Computed values

crystal & symmetry & case & expt. & method & remark & result \\
\hline
tI16-B₂CO & - & - & - & SevenNet-l3i5 (machine-learned potential) & - & average volume per atom 6.2 Å³/atom \\
manganese ruthenium silicide Mn₂RuSi & F4̄3m, no. 216 & - & - & LDA & doubtful & total magnetic moment per atom 0.50 Bohr magnetons per atom \\
tin zinc oxide Sn₂ZnO₃ & C2/m, no. 12 & - & - & vdW-DF-cx & doubtful: it includes the strain energy of another functional's geometry & formation energy from the elements -1.17 eV atom⁻¹ \\
hexabromodisilane (SiBr₃) & R3̄, no. 148 & under an applied pressure of 2 GPa & - & PBEsol+D3 & - & calculated minimum direct energy gap 4.089 eV \\
wurtzite beryllium telluride & P6₃mc, no. 186 & under biaxial strain of -0.75% in the (112̄0) plane & - & GFN1-xTB (tight binding) & - & total energy per atom referenced to zero strain 1.496 meV per atom; average in-plane stress (tensile positive) -1.521 GPa \\
hafnium ruthenium boride Hf₂Ru₆B & Fm3̄m, no. 225 & - & - & rVV10 & - & average volume per atom 14.7 Å³/atom \\
intermetallic Mn₂CoAl & F4̄3m, no. 216 & under biaxial strain of +1.5% in the (110) plane & - & PET-OMat-S+D3(BJ) (machine-learned potential) & - & softest optical mode frequency at q = 0 (negative if unstable) 228.2 cm⁻¹ \\
LaLuSe3 & Pnma & - & - & HSEsol & - & calculated minimum direct energy gap 2.757 eV \\
hexagonal diamond silicon & P6₃/mmc, no. 194 & +0.5% [0001] uniaxial strain & - & HSE12 & - & softest optical mode frequency at q = 0 (negative if unstable) 114.0 cm⁻¹ \\
CoNi2Ga3 & P4/mmm & at 8 GPa & - & SevenNet-0 (machine-learned potential) & - & softest optical mode frequency at q = 0 (negative if unstable) 106.4 cm⁻¹ \\
CdZn₂SeTe₂ & Imm2, no. 44 & - & - & HSE & - & a 4.322 angstrom; unit cell dimension b 4.351 angstrom; c lattice constant 18.48 angstrom; ρ 5.518 g/cc; mean nearest-neighbour distance 2.615 angstrom; avg. distance from Cd to its 4 NNs 2.738 angstrom \\
intermetallic GdIr₂Ga₂ & I4/mmm, no. 139 & +2% [001] uniaxial strain & - & r²SCAN & without LO-TO splitting & highest-frequency Γ mode without LO–TO splitting 253 cm⁻¹ \\
intermetallic BaSrBi₁₀ & C2/m, no. 12 & under +4.5% shear between [010] and [100] & - & GGA-PBEsol & - & calculated Eg 0.00 eV \\
magnesium cadmium zinc oxide Mg₂CdZn₂O₅ & I4̄m2, no. 119 & - & - & HISS & - & calculated minimum direct energy gap 3.637 eV; mh* (harmonic average over directions) 1.144 m_0; isotropic shear modulus μ (Hill approximation) 43.13 GPa; Hill-averaged Young's modulus 117.1 GPa; C11 219.3 GPa; C12 69.48 GPa \\
CaFeOS & P2₁, no. 4 & under biaxial strain of +2.4% in the (100) plane & unstrained CaFeOS (P63mc): volume = 17.29 Å³/atom (293 K, diffraction) & r²SCAN & - & average volume per atom 18.0 Å³/atom \\
Rb2Cu2HfS4 & C222 & +3% uniaxial strain along [001] & - & HSEsol & - & softest optical mode frequency at q = 0 (negative if unstable) 49.29 cm⁻¹ \\